First-principles data

DFT (PBEsol) gives TaMnNi$_{5}$Rh in Pmmm a magnetic moment of 0.51 μB/atom.
rev-vdW-DF2 gives V2Pt3S3Se7 in P3m1 a magnetic moment of 0.17 μB/atom.
r2SCAN+rVV10 predicts that Mo$_{2}$VSe$_{2}$Te$_{4}$ in P3m1 has a magnetic moment of 0.12 μB/atom.
MGGAC predicts that MoCo in Pm$\bar{3}$m (remark: not the ground state) has a magnetic moment of 1.22 μB/atom.
DFT (PBEsol) gives TiNb$_{3}$CrN$_{5}$ in Imm2 a magnetic moment of 0.14 μB/atom.
DFT-LDA gives Heusler VCo$_{2}$Ga a magnetic moment of 0.41 μB/atom. In the lab, it shows a net moment of 0.5 μB/atom (at 2 K, by magnetometry, on a single crystal).
r2SCAN meta-GGA gives Nb2Co in P-3m1 (-2% biaxial strain in the (0001) plane) a magnetic moment of 0.42 μB/atom.
TM gives Fe$_{4}$STe$_{3}$ in P4mm a magnetic moment of 1.02 μB/atom.
MS-PBEl predicts that CoNiCl6 in P-31m (+3% uniaxial strain along [0001]) has a magnetic moment of 0.12 μB/atom.
MGGAC predicts that Mn3AuN in P-4m2, tetragonal has a magnetic moment of 0.00 μB/atom.
HSE06 hybrid DFT predicts that Cr$_{2}$BiTe$_{6}$ in P$\bar{3}$1m (collinear AFM, moments changing sign from one (0001) plane to the next) has a magnetic moment of 0.00 μB/atom.
DFT (PBEsol) gives CuCr$_{2}$S$_{4}$ in I4$_{1}$/amd (biaxial ε$_{∥}$ = -2%, (001) plane) a magnetic moment of 0.72 μB/atom. As measured, unstrained CuCr2S4 (spinel, Fd-3m) has a saturation moment per atom of 0.657 μB (4.5 K).
ωB97X gives Rb2CuCrCl6 in P-3m1 (spins parallel) a magnetic moment of 0.30 μB/atom.
EV93 predicts that Zr$_{2}$V$_{2}$S$_{7}$Se in Cm has a magnetic moment of 0.17 μB/atom.
optB88-vdW predicts that Ir$_{2}$CoPdSi$_{2}$ in P3m1 ((0001)-plane biaxial strain: -3%, cell clamped out of plane) has a magnetic moment of 0.10 μB/atom.
DFT (PBEsol) gives Ba$_{2}$CaRuSe$_{6}$ in I4/m (biaxial ε$_{∥}$ = -1.2%, (001) plane) a magnetic moment of 0.00 μB/atom.
SCAN gives Au$_{2}$CoSn in F$\bar{4}$3m a magnetic moment of 0.50 μB/atom.
PBEsol+U predicts that LiLu2FeO6 in R-3 (spins 120° spiral) has a magnetic moment of 0.00 μB/atom.
DFT (PBEsol) predicts that Fe$_{2}$B in I4/mcm (external pressure of 4.5 GPa) has a magnetic moment of 1.04 μB/atom. When Fe2B (Al2Cu type, I4/mcm) at ambient pressure is measured, the saturation moment per atom is 1.28 μB (bulk magnetic measurements).
HSE06 hybrid DFT gives Y2Co5P2 in P4/mmm a magnetic moment of 0.60 μB/atom.
HSE06 hybrid DFT predicts that Tl$_{2}$RhF$_{6}$ in Fm$\bar{3}$m (uniaxial strain ε = -2% along [110]) has a magnetic moment of 0.11 μB/atom.
DFT-LDA predicts that Fe3AlN4 in R3m (remark: doubtful) has a magnetic moment of 0.00 μB/atom.
rMGGAC gives Mn$_{3}$Ga in P6$_{3}$/mmc (remark: not the ground state; doubtful: the cells may be in different spin or electronic states, so their differences needn't come from the stated change) a magnetic moment of 2.13 μB/atom. As measured, Mn3Ga (tetragonal D0_22, I4/mmm) has a saturation moment per atom of 0.25 μB (approximate value).
r2SCAN meta-GGA gives VIrCoSn in F$\bar{4}$3m a magnetic moment of 0.75 μB/atom.
revTPSS predicts that MoPO4 in Cmcm, orthorhombic (at a pressure of 15 GPa) (remark: not the ground state) has a magnetic moment of 0.50 μB/atom.
DFT (PBEsol) predicts that Ru3CoAgAl4 in Fmm2 (+1.2% biaxial strain in the (001) plane) has a magnetic moment of 0.23 μB/atom.
HSE12s gives Al$_{4}$Co$_{5}$ in I4/mmm a magnetic moment of 0.94 μB/atom.
r2SCAN+rVV10 predicts that PdF2-type NiF$_{2}$ (parallel spins) has a magnetic moment of 0.67 μB/atom.
DFT (PBEsol) gives Cr$_{4}$ZrSe$_{8}$ in P$\bar{3}$m1 (collinear AFM, moments changing sign from one (10$\bar{1}$0) plane to the next) a magnetic moment of 0.01 μB/atom.
DFT-LDA predicts that Mo$_{2}$IrCo$_{2}$Pt$_{3}$ in Pmm2 has a magnetic moment of 0.38 μB/atom.
DFT (PBEsol) gives Fe$_{4}$Pt$_{5}$Ni in P4/mmm (external pressure of 6 GPa) a magnetic moment of 1.33 μB/atom.
HSE06 hybrid DFT predicts that orthorhombic perovskite LaMnO$_{3}$ has a magnetic moment of 0.80 μB/atom.